PET-OMAD-S (machine-learned potential) predicts that rhombohedral Ga3In2As3Sb2 (No. 160) has an elastic stiffness coefficient c44 of 20.47 GPa, a ν_VRH of 0.296, a calculated Vickers hardness (empirical relation) of 3.652 GPa, a vL (polycrystal) of 3.885 km/s, a polycrystalline transverse sound velocity of 2.092 km/s and a Debye temperature from elastic constants of 231.1 K.
In experiments on Co2MnGe (Fm-3m), the ordered moment is 3.25 μB (for Mn, XMCD). LDA predicts that L21 Co2MnGe has a mean density of states in a window of roughly ±0.2 eV centred on EF of 0.354 states/eV per atom, a Fermi-surface average of vF of 4.648 10⁵ m/s, a spin polarization around the Fermi energy of 82.06 % and a largest local magnetic moment (spin contribution) of 2.898 μB.